Computed values

compound  symmetry  theory  result  measured
Ga3InN4  No. 8  HSE06 hybrid DFT  calculated minimum direct band gap 2.21 eV; calculated band-gap energy (incl. SOC) 2.21 eV; D_calc 6.39 g/cm^3; energy relative to competing phases 72 meV atom⁻¹  Ga3InN4 (alloy, P63mc): band gap 2.55 eV (film, 105 nm, 295 K, optical transmission)
Ge3N2O3  No. 36  r2SCAN meta-GGA  G 46 GPa; Young's modulus 113 GPa  -